crystal, symmetry, case, measured, method, calculated maximum bandgap in the neighbourhood of the Fermi energy [eV], calculated energy of the lowest unoccupied state relative to the highest occupied state [eV]
W3MoS3Te5, P1, -, -, optB88-vdW, 0.483, 0.483
alpha-lithium oxide, -, "B_Li, sublattice concentration 1/32", undoped Li2O (Fm-3m): band gap 8.0 eV, HSE06, 5.014, 5.014